HSE06 run on β-iron disilicide, +1.5% biaxial strain in the (100) plane finished: V/N = 12.3 Å³ per atom [measured: unstrained FeSi2 (Cmce): volume 12.54 Å³/atom (diffraction)]
MACE-MPA-0 (machine-learned potential) run on monoclinic CsNaZn3O4 in Cm finished: bulk modulus B_0 = 69 GPa
HSE06 run on tetragonal NaGaGeSe4 in I-4 finished: ΔE_f = -0.71 eV/atom
r²SCAN+rVV10 run on rhombohedral graphite (C) in R-3m, +2% uniaxial strain along [0001], other dimensions held finished: ⟨d_NN⟩ = 1.419 Å, min. C–1NN distance = 1.419 Å, longest C bond length in the first coordination shell = 1.419 Å
HSE06 run on γ-magnesium dihydride in Pbcn, -0.8% uniaxial strain along [010] finished: V/N = 9.8 Å³ per atom [measured: unstrained MgH2 (P42/mnm): volume 10.27 Å³/atom (diffraction)]
SevenNet-l3i5 (machine-learned potential) run on orthorhombic Mn4GaTl in Cmmm (remark: doubtful: it relaxed to a cell whose proportions differ from the given one's by over 8%) finished: lowest optical-branch frequency at the BZ center (negative for an imaginary mode) = 45.27 cm^-1
PBEsol run on cubic CuAl5Se8 in F-43m finished: computed smallest direct gap = 0.741 eV
r²SCAN run on BaSrPdAg3Ga4 in I212121, +3% uniaxial strain along [001] finished: longest Pd bond length in the first coordination shell = 2.587 Å, mean strain normal to the load axis = -1.269 %
PBEsol run on cubic FeTl12 in Im-3 finished: V/N = 27.1 Å³ per atom
r²SCAN run on monoclinic BaV3O8 in C2/m finished: computed E_g = 0.00 eV
WC run on rhombohedral V3In2 in R-3m, at 2 GPa finished: density of states N(E) averaged over approximately E_F ± 0.2 eV = 0.898 states/eV per atom
r²SCAN run on Mg2Mn2S3Se in Cm, +1% uniaxial strain along [001] finished: conduction-band effective mass = 1.34 m_0
r²SCAN run on orthorhombic HfPt in Pmma finished: ρ_calc = 17.10 g/cc, ⟨d_NN⟩ = 2.803 Å, cell length a = 4.537 Å, unit-cell parameter b = 3.180 Å, cell parameter along the c axis = 5.027 Å, ⟨d⟩ from the Hf site to its 12 NNs = 2.991 Å
r²SCAN run on monoclinic Sc4FeSeS2 in P2/m finished: ΔE_f = -1.40 eV/atom
PET-MAD-S 1.6 (machine-learned potential) run on tetragonal MgTl2CdF6 in P4/mmm finished: ΔE_f = -2.68 eV/atom
HSE06 run on monoclinic Mg2CrTaN4 in P2/m, -1.5% uniaxial strain along [100] finished: V/N = 9.9 Å³ per atom
r²SCAN run on tetragonal Ti5Te4 in I4/m, -3% uniaxial strain along [110] finished: strain energy per atom = 6.474 meV atom⁻¹, uniaxial stress (tension positive) = -3.170 GPa
QSGW run on rhombohedral BaAl2TiO6 in R32 finished: computed smallest direct gap = 4.291 eV
PBEsol run on RuPd2Si4 in R-3m finished: V/N = 15.3 Å³ per atom
HSE06 run on cubic lead polonide in F-43m finished: conduction-band effective mass = 0.48 m_0
r²SCAN+rVV10 run on trigonal NbVSSe3 in P3m1 finished: computed E_g = 0.00 eV
r²SCAN+rVV10 run on Mg4SSe3 in Pmm2 finished: computed E_g = 3.30 eV
EAM (force field) run on orthorhombic FeCoNi2 in Pmm2 (remark: without LO-TO splitting) finished: top zone-centre optical mode = 310 cm^-1
r²SCAN run on monoclinic MgPb2SnS4 in C2/m (remark: doubtful) finished: static dielectric constant κ = 115.2